At the HSEsol level, ZnMgO2 (R-3m) (+2% uniaxial deformation along [0001]) shows a calculated bandgap energy of 3.9 eV. Experimentally, Mg0.5Zn0.5O (alloy) has a band gap of 4.5 eV (film, metastable solid solution). According to DFT-PBE, a 2D sheet of GaSe (strained -0.8% along both in-plane axes) has a calculated bandgap energy of 2.0 eV. According to DFT-PBEsol, SiGe (P3m1) (+1% (10-10) biaxial strain) has a calculated bandgap energy of 0.2 eV. In the lab, Si0.5Ge0.5 (alloy, amorphous) shows an optical gap of 1.45 eV (film, hydrogenated a-Si,Ge:H, about 50 at.% Ge, glow discharge, Tauc plot). According to PBE+D3, Al3GaN4 (P-43m) (-3% biaxial (001) strain at constant perpendicular cell length) has a calculated bandgap energy of 3.4 eV. In the lab, Al0.75Ga0.25N (alloy, wurtzite, P63mc) shows a band gap of 5.25 eV (film, 300 K, deep-UV photoluminescence). According to HSE06@PBE, MoSSe (P-6m2) has a calculated bandgap energy of 1.2 eV. Measurements on MoSSe (P3m1) find an optical gap of 1.78 eV (film, 1 layer, 0 K, photoluminescence of the neutral exciton). According to r²SCAN+rVV10, HfPbCO (P3m1) has a calculated bandgap energy of 0.0 eV. According to DFT (r2SCAN), chalcopyrite GaLiTe2 has a calculated bandgap energy of 2.1 eV. Experiment gives it a band gap of 2.41 eV (chalcopyrite, single crystal, 298 K). At the HSE06@PBE level, corundum-type Ga2O3 (+2.4% (0001) biaxial strain) shows a calculated bandgap energy of 4.0 eV. In the lab, unstrained Ga2O3 (α, corundum, R-3c) shows a band gap of 5.1 eV. At the DFT-PBE level, a sheet of HfZrSn4S12 (+4% uniaxial strain along a shortest lattice vector, other dimensions held) shows a calculated bandgap energy of 1.2 eV. According to DFT (LDA), WSSe (P-3m1) (-0.75% uniaxial strain along [11-20]) has a calculated bandgap energy of 0.6 eV. In the lab, WSSe (P3m1) shows an optical gap of 1.89 eV (film, 1 layer, 4 K, reflectance contrast and photoluminescence). According to optB88-vdW, Sn4TiS8Se2 (P3m1) has a calculated bandgap energy of 0.3 eV. According to SCAN, MoWLa2N6 (Pmm2) (P = 10 GPa) has a calculated bandgap energy of 0.0 eV. According to DFT-PBE, Ge3Si3N8 (R3) (-4.5% biaxial strain in the (0001) plane, other dimensions held) has a calculated bandgap energy of 3.6 eV. At the hybrid DFT (HSE06) level, HfGeO4 (P-4m2) shows a calculated bandgap energy of 2.5 eV. At the hybrid DFT (HSE06) level, B3AlN4 (P-43m) shows a calculated bandgap energy of 5.0 eV. At the HSE06@PBE level, GaLiS2 (P21) shows a calculated bandgap energy of 3.5 eV. Measurements on GaLiS2 (Pna21) find an optical gap of 4.02 eV (at 80 K, from a Tauc plot of absorption, on a single crystal). According to DFT (LDA), Ga3InSe3S (P3m1) (-1.6% (0001) biaxial strain) has a calculated bandgap energy of 1.0 eV. At the GLLB-SC level, Sc2Ge2Te5 (P-3m1) shows a calculated bandgap energy of 1.1 eV. According to PBE0@PBE, AlGa2As3 (C2221) has a calculated bandgap energy of 2.0 eV. At the optB86b-vdW level, hexagonal close-packed Pt shows a calculated bandgap energy of 0.0 eV. Experimentally, Pt (Fm-3m) has a band gap of 0 eV (a metal, no gap). According to DFT-PBE, WS2 (P63/mmc) has a calculated bandgap energy of 0.9 eV. In the lab, it shows a band gap of 1.4 eV (layered van der Waals crystal, 300 K, ionic liquid-gated ambipolar transistor transfer curves). According to DFT-PBE, Zn2CdSSe2 (P3m1) (P = 1.5 GPa) has a calculated bandgap energy of 1.3 eV. According to RPBE, AlFeBi2O6 (R3) has a calculated bandgap energy of 1.0 eV. According to DFT (r2SCAN), Ag3Sb (Pmm2) (+2% (100) biaxial strain) has a calculated bandgap energy of 0.0 eV. Measurements on unstrained Ag3Sb (phase not stated) find a band gap of 0 eV (metallic, no gap).